According to DFT-HSE06, Cd3HgZn2Te6 [P3m1] (at 1.5 GPa) has a lowest q = 0 optical phonon frequency ν_opt (minus sign if imaginary) of 17.92 cm-1.
At the DFT-PBEsol level, Ti3Pt2Ga [P4/mmm] shows an elastic stiffness coefficient c33 of 278.4 GPa, an elastic stiffness coefficient c44 of 119.8 GPa, an isotropically averaged Drude plasma energy of 4.652 eV, an ab-plane unscreened plasma frequency of 4.595 eV, a c-axis Drude plasma frequency of 4.765 eV and a ⟨ρλ⟩ (orientational average) of 8.711 10⁻¹⁶ Ω m².
At the DFT-HSE06 level, HfZr4 [Immm] (-1% biaxial strain in the (010) plane) shows an atomic volume of 22.7 Å^3/atom.
At the DFT-PBEsol level, ordered Hf0.5Zr0.5GeO4 [I-4m2] (biaxially strained by +1.5% in the (100) plane) shows a static dielectric constant ε0 of 15.6.
At the PET-OMAD-S (machine-learned potential) level, K4H2ClBr [P2/m] (at 6 GPa) (remark: without LO-TO splitting) shows a highest optical phonon frequency at Γ of 852 cm-1.
According to DFT-PBEsol, ordered Cd0.2Zn0.8S0.4Te0.6 [R3m] (ε_biax = +1.6% in the (10-10) plane, all other strains zero) (remark: without LO-TO splitting) has a highest optical phonon frequency at Γ of 306 cm-1.
At the DFT-r2SCAN level, Ta8Co3C [P422] shows a lowest q = 0 optical phonon frequency ν_opt (minus sign if imaginary) of -201.6 cm-1.
At the LDA (VWN) level, CaZnGa [P63/mmc] shows a density of states within about 0.2 eV of the Fermi energy of 0.419 states/eV per atom.
When CO2 (Pa-3) at ambient pressure is measured, the volume is 14.82 Å³/atom (150 K, diffraction). At the optB88-vdW level, carbon dioxide [R-3c] (at 1 GPa) shows an atomic volume of 12.8 Å^3/atom.
At the SOGGA level, CaCdYZn [P4mm] shows an atomic volume of 24.1 Å^3/atom.
According to DFT (LDA), MgCeSn [I4/mmm] (+2% biaxial strain in the (100) plane) has a net magnetic moment μ of 0.29 μ_B/atom.
At the SevenNet-0 (machine-learned potential) level, Ta2CrMnCo2 [C2/m] shows a formation energy from the elements of -0.22 eV per atom.
According to DFT-HSE06, TiNbS3Se [Cm] has a calculated energy gap of 0.00 eV.
According to HISS+SOC, ScHfZr2 [P4/mmm] has a density of states within about 0.2 eV of the Fermi energy of 1.128 states/eV per atom and an average band velocity magnitude at EF of 2.592 10⁵ m/s.
At the DFT-r2SCAN level, CuAl2SbSe2 [I-4m2] (cell parameters taken from CuAl2AsSe2) shows a calculated Eg^dir of 0.741 eV.
In experiments on K3Sb (P63/mmc), the band gap is 1.1 eV (hexagonal, n-type photocathode). At the HSE06@PBE level, potassium antimonide [P63/mmc] shows a calculated energy gap of 1.00 eV.